We ran HSE06@PBE on InGaN2 (space group Pmn2_1) (-2% [010] uniaxial strain) and found that its computed energy band gap is 1.35 eV. Measurements on In0.5Ga0.5N (alloy, wurtzite, P63mc) find a band gap of 1.75 eV (film, 295 K, optical absorption).